{"formula": "ScMn2 Laves phase", "xc": "B3LYP", "formation energy [eV atom⁻¹]": -0.06}
{"formula": "NaCl-type GdAs", "experiment": "a = 5.864 Å", "xc": "optB88-vdW", "a [Å]": 5.885}
{"formula": "Ce6Si4S17", "sg": "P-1, No. 2", "xc": "r²SCAN+D4", "a [Å]": 8.960, "b [Å]": 9.995, "cell length c [Å]": 14.311, "unit-cell parameter α [deg]": 82.17, "interaxial angle β [deg]": 86.99, "γ [deg]": 89.40}
{"formula": "La2Ti2O7", "sg": "P2_1, No. 4", "experiment": "band gap = 3.8 eV (monoclinic perovskite)", "xc": "HSEsol", "calculated Eg [eV]": 4.48}
{"formula": "B1 RbI", "experiment": "formation enthalpy = -328.4 kJ/mol, or -1.702 eV/atom (298 K)", "xc": "PBEsol", "formation energy [eV atom⁻¹]": -1.48}
{"formula": "pyrite-type NiS2", "experiment": "a = 5.67 Å (pyrite type)", "xc": "optB88-vdW", "a [Å]": 5.658}
{"formula": "cristobalite-type BPO4", "case": "after r2SCAN+rVV10 structural relaxation", "experiment": "refractive index = 1.597 (high-cristobalite type, at 589 nm, mean index), size of the birefringence = 0.0056 (at 589 nm)", "xc": "r2SCAN", "remark": "of the electrons alone, at long wavelengths", "index of refraction": 1.60, "birefringence δ": 0.00818}
{"formula": "BaTm2ZnO5", "sg": "Pnma, No. 62", "experiment": "a = 12.258, b = 5.684, c = 7.01 Å (diffraction, on the paper's own axes)", "xc": "r2SCAN", "a [Å]": 12.168, "b [Å]": 5.640, "cell length c [Å]": 6.968}
{"formula": "V", "sg": "Im-3m", "xc": "MS2", "V spin moment [Bohr magnetons]": 0.00}
{"formula": "perovskite KNiF3", "xc": "vdW-DF-cx", "average volume per atom [Å³ per atom]": 12.8}
{"formula": "tetragonal zircon BiVO4", "sg": "I4_1/amd, No. 141", "experiment": "volume = 14.63 Å³/atom (diffraction)", "xc": "r²SCAN+D4", "average volume per atom [Å³ per atom]": 14.2}
{"formula": "ZrPd", "sg": "Cmcm, No. 63", "experiment": "ZrPd (Cm): formation enthalpy = -122.6 kJ/mol (high-temperature mixing calorimetry at 1400 K)", "xc": "BEEF-vdW, with its ensemble's spread", "formation energy [eV atom⁻¹]": -0.60}
{"formula": "rubidium-intercalated graphite (RbC8)", "xc": "vdW-DF-cx", "average volume per atom [Å³ per atom]": 13.2}
{"formula": "monticellite (CaMgSiO4)", "experiment": "formation enthalpy = -540.6 kcal/mol (monticellite, 298 K)", "xc": "LAK", "formation energy [eV atom⁻¹]": -3.22}
{"formula": "cattierite (CoS2)", "xc": "PBEsol", "shear modulus of a randomly oriented polycrystal [GPa]": 90.4, "orientation-averaged Young's modulus [GPa]": 223, "polycrystalline Poisson's ratio ν": 0.234, "elastic constant C11 [GPa]": 276, "elastic constant C12 [GPa]": 72.3, "elastic constant C13 [GPa]": 72.3}
{"formula": "Eu3In2P4", "sg": "Pnnm, No. 58", "experiment": "a = 6.699, b = 16.097, c = 4.271 Å (90 K, diffraction, on the paper's own axes)", "xc": "HSEsol", "a [Å]": 6.672, "b [Å]": 15.938, "cell length c [Å]": 4.245}